At the r²SCAN + spin-orbit coupling level, n-type carriers in Ge$_2$TeS (space group #11) (remark: The undoped crystal's own electrons and holes change the coefficient by 10 μV/K or more up to 10¹⁸ per cm³ at 600 K and up to 10¹⁹ at 900 K, and the second set's often at heavier doping and lower temperature too. Those values, of which some even have their sign reversed, hang on the gap, and on giving electrons and holes the same relaxation time. r2SCAN usually makes a gap too narrow. HSE06 gives these bands a gap of 0.83 eV) shows a Seebeck coefficient at 300 K (doping 1e+18 per cm³) of -433 μV/K, a Seebeck coefficient at 300 K (doping 1e+19 per cm³) of -242 μV/K, a Seebeck coefficient at 300 K (doping 1e+20 per cm³) of -98 μV/K and a Seebeck coefficient at 300 K (doping 1e+21 per cm³) of -68 μV/K.
According to DFT-r2SCAN, HfZr$_4$C$_5$ (space group #139) has a plasma energy (a) of 3.1 eV and a plasma energy (c) of 3.2 eV.
According to DFT-r2SCAN, CdSiAsP (space group #9) has a rms displacement at 298 K (Cd, a) of 0.112 Å, a rms displacement at 298 K (Cd, b) of 0.113 Å, a rms displacement at 298 K (Cd, c) of 0.120 Å, a rms displacement at 298 K (Si, a) of 0.086 Å, a rms displacement at 298 K (Si, b) of 0.086 Å and a rms displacement at 298 K (Si, c) of 0.085 Å.
As measured, K2TiSi6O15 (P-1) has a volume of 13.22 Å³/atom (diffraction). At the DFT-r2SCAN level, K2TiSi6O15 (space group P-1) shows a volume of 13.3 Å³/atom.
At the DFT-r2SCAN level, orthorhombic indium vanadate shows a rms displacement at 298 K (In, a) of 0.079 Å, a rms displacement at 298 K (In, b) of 0.082 Å, a rms displacement at 298 K (In, c) of 0.066 Å, a rms displacement at 298 K (V, a) of 0.064 Å, a rms displacement at 298 K (V, b) of 0.072 Å and a rms displacement at 298 K (V, c) of 0.077 Å.
According to r²SCAN+U, Sr4CrMoO8 (space group C2/m) (at 600 K) has a frequency below which heat is carried in 100 nm grains (50%) of 84 cm-1 and a frequency below which heat is carried in 100 nm grains (90%) of 409 cm-1.
According to DFT-HSE06, YOCl (space group R-3m) has an electronic permittivity of 3.27, a refractive index of 1.81, a birefringence of 0.090, a reflectance below the gap of 0.083 and an electronic polarisability of 5.92 Å³ per formula unit.
At the DFT-r2SCAN level, HgZnS$_2$ (space group #31) shows a nearest neighbours (Zn–S) of 2.32 Å and a nearest neighbours (Hg–S) of 2.54 Å.
According to DFT-r2SCAN, La6UO12 (space group R-3) has a rms displacement at 298 K (La, c) of 0.070 Å, a rms displacement at 298 K (La, perpendicular to c) of 0.070 Å, a rms displacement at 298 K (U, c) of 0.059 Å, a rms displacement at 298 K (U, perpendicular to c) of 0.058 Å, a rms displacement at 298 K (O, c) of 0.088 Å and a rms displacement at 298 K (O, perpendicular to c) of 0.090 Å.
At the r²SCAN+rVV10 level, InGaSeS (space group #164) shows a vibrational free energy (50 K) of 31 meV/atom, a vibrational free energy (100 K) of 26 meV/atom, a vibrational free energy (200 K) of 5 meV/atom, a vibrational free energy (298 K) of -26 meV/atom, a vibrational free energy (600 K) of -166 meV/atom and a vibrational free energy (1000 K) of -410 meV/atom.
At the r²SCAN + spin-orbit coupling level, electrons in CdPdF6 (space group R-3) shows a Seebeck coefficient at 900 K (doping 1e+18 per cm³) of -857 μV/K, a Seebeck coefficient at 900 K (doping 1e+19 per cm³) of -658 μV/K, a Seebeck coefficient at 900 K (doping 1e+20 per cm³) of -460 μV/K and a Seebeck coefficient at 900 K (doping 1e+21 per cm³) of -261 μV/K.
At the HSE06 + spin-orbit coupling level, electrons in GaAl2As3 (space group Cc) shows a highest power factor over relaxation time (with a coefficient of at least 100 microvolt per K, 300 K) of 9.6 ×10¹⁰ W/(m K² s) and a highest power factor over relaxation time (with a coefficient of at least 100 microvolt per K, 600 K) of 32 ×10¹⁰ W/(m K² s).
At the DFT-r2SCAN level, kieserite (MgSO$_4$·H$_2$O) shows a mean phonon frequency (Mg) of 319 cm-1, a mean phonon frequency (H) of 1706 cm-1, a mean phonon frequency (S) of 699 cm-1 and a mean phonon frequency (O) of 509 cm-1.
According to r²SCAN+rVV10, BaY$_2$Te$_4$ (space group #63) has a vibrational free energy (50 K) of 17 meV/atom, a vibrational free energy (100 K) of 10 meV/atom, a vibrational free energy (200 K) of -20 meV/atom, a vibrational free energy (298 K) of -62 meV/atom, a vibrational free energy (600 K) of -235 meV/atom and a vibrational free energy (1000 K) of -524 meV/atom.
At the r²SCAN+rVV10 level, Bi$_2$Te$_2$S (space group #160) shows a rms displacement along one axis at 298 K (Bi) of 0.118 Å, a rms displacement along one axis at 298 K (Te) of 0.106 Å and a rms displacement along one axis at 298 K (S) of 0.113 Å.
According to DFT-r2SCAN, KSrBe$_2$(BO$_3$)$_2$F (space group #176) has a highest phonon frequency of 1396 cm-1, a highest longitudinal phonon frequency at gamma of 1396 cm-1, a mean phonon frequency of 522 cm-1, a Debye temperature of the mean phonon frequency of 1002 K, a widest phonon gap of 196 cm-1 and a zero point energy of 97.2 meV/atom.